formula; space group; system; theory; remark; result; experimental value
InGaO3; P63/mmc; P substituting for O (3-fold site), 1 in 18; DFT (PBE); -; "net spin magnetization integrated over the cell 0.998 μ_B; largest single-site spin moment (m_max) 0.323 μ_B"; -
monoclinic GaAl2As3; Cc; -; PBEsol+D3(BJ); doubtful: it includes the strain energy of another functional's geometry; E_f -0.35 eV/atom; -
orthorhombic lanthanum titanium trioxide; -; -; DFT (PBEsol); -; average volume per atom 12.1 Å³/atom; volume 12.52 Å³/atom (diffraction)
wurtzite AgBr; P63mc; (11-20) surface, 13.1 Å film; r2SCAN meta-GGA; doubtful: it includes the strain energy of another functional's geometry; γ_surf 0.09 J m⁻²; -
monoclinic hafnium germanate (HfGeO4); P2/c; -; DFT (PBE); -; Debye temperature from elastic wave velocities 397.7 K; -
Hg2SSe; P-4m2; -; r2SCAN meta-GGA; -; "unit-cell edge length a 4.288 Å; c-axis lattice parameter 6.068 Å"; -
rhombohedral Sn4As3; R-3m; (10-11) face, 7.0 Å thick film; r2SCAN meta-GGA; -; electronic DOS in a window of about ±0.2 eV centered on the Fermi energy 0.281 states/eV per atom; -
Al2PAs; R3m; Ge substituting for Al (next to 1 As and 3 P), under -1.2% of biaxial strain in the (0001) plane ({111} on the underlying cubic axes), 1 in 14; DFT (PBEsol); -; "unit-cell edge length a 3.894 Å; c-axis lattice parameter 19.52 Å; average distance from the dopant site to its 4 nearest neighbors 2.431 Å; relative change in mean atomic volume 0.366 %"; -